Simulation summary

Compound  Space group  Theory  Result  experiment
LiHgB₃O₆  C2/m  DFT-HSE06  magnetic moment 0.00 μB per atom  -
ordered Cs₀.₂Rb₀.₄K₀.₄F  Immm  r2SCAN+rVV10  static dielectric constant 7.3  -
BiTeBr  Pnma  r2SCAN+rVV10  formation energy -0.49 eV per atom  BiTeBr (P3m1): formation enthalpy = -127.2 kJ/mol (298 K, from decomposition vapour pressure data)
Sr₂CuScO₄  P4/mmm  DFT-r2SCAN  magnetic moment 0.00 μB per atom  -